First-principles data

Compound  Space group  Case  Method  Remark  Result  observed
Al$_{4}$AuPt$_{5}$Ca$_{2}$  Cmmm  +0.75% uniaxial strain along [001]  GGA-PBEsol  -  cell parameter a 5.545 angstrom; cell length b 9.657 angstrom; c-axis lattice parameter 7.942 angstrom; D$_{calc}$ 10.62 g cm⁻³; average nearest-neighbor distance 2.645 angstrom; d$_{min}$(Au–first shell) 2.603 angstrom  -
Zn$_{6}$TiZrY$_{4}$  C2/m  -  SevenNet-l3i5 (machine-learned potential)  -  lowest q = 0 optical phonon frequency ν$_{opt}$ (minus sign if imaginary) 59.38 cm⁻¹  -
Sn$_{3}$Nb$_{4}$Sc$_{4}$Ge  I4mm  -  GGA-PBEsol  -  calculated bandgap energy 0.00 eV  -
Mg$_{2}$CdS$_{3}$  Cc  -  LDA  doubtful: it includes the strain energy of another functional's geometry  formation energy per atom -1.23 eV atom⁻¹  -
ZnMg$_{4}$O$_{5}$  R$\bar{3}$m  at 3 GPa  SCAN  -  calculated lowest direct band-gap energy E$_{dir}$ 4.295 eV  -
CuNb  P4/mmm  -  HSE12  -  calculated bandgap energy 0.00 eV  -
MoScN$_{3}$  Cmcm  -  GGA-PBEsol  -  mean atomic volume 11.9 Å3/atom  -
Mg4LaY  F-43m  -  GGA-PBEsol  -  density of states within about 0.2 eV of the Fermi energy 1.082 states/eV per atom  -
Ni$_{2}$Ti$_{2}$GeSi  R3m  -  GGA-PBEsol  -  lowest q = 0 optical phonon frequency ν$_{opt}$ (minus sign if imaginary) 151.7 cm⁻¹; mean phonon thermal conductivity κ$_{ph}$ at a temperature of 300 K 23.52 W/m·K; phonon thermal conductivity perpendicular to the c-axis at 300 K 24.57 W/m·K; lattice thermal conductivity parallel to c (300 K) 21.43 W/m·K; orientation-averaged phonon thermal conductivity at 300 K for isotopically pure material 25.68 W/m·K  -
ScAgCuIn  F-43m  -  r²SCAN  -  electrical resistivity at 300 K 17.6 μΩ·cm  -
Co$_{4}$W$_{2}$NbZrTa$_{4}$  Amm2  -0.75% biaxial strain in the (001) plane  PET-OMAD-S (machine-learned potential)  -  mean atomic volume 14.9 Å3/atom  -
SrRuP  P4/nmm  -1.6% biaxial strain in the (001) plane  r²SCAN  without LO-TO splitting  top zone-centre optical mode 377 cm⁻¹  -
Cd$_{5}$S$_{2}$Se$_{3}$  R3m  +0.5% biaxial strain in the (0001) plane  Stillinger-Weber (force field)  -  lowest q = 0 optical phonon frequency ν$_{opt}$ (minus sign if imaginary) 44.46 cm⁻¹  -
LaYO2Te  I4mm  -  r²SCAN  -  formation energy per atom -3.27 eV atom⁻¹  -
Cu$_{2}$GeS$_{3}$  Imm2  -  HSE12  doubtful  calculated bandgap energy 1.13 eV  Cu2GeS3 (Cc): band gap 1.59 eV (exciton photoluminescence)
Pt$_{2}$MnMg  Cmmm  -  HSE  -  mean atomic volume 15.4 Å3/atom  -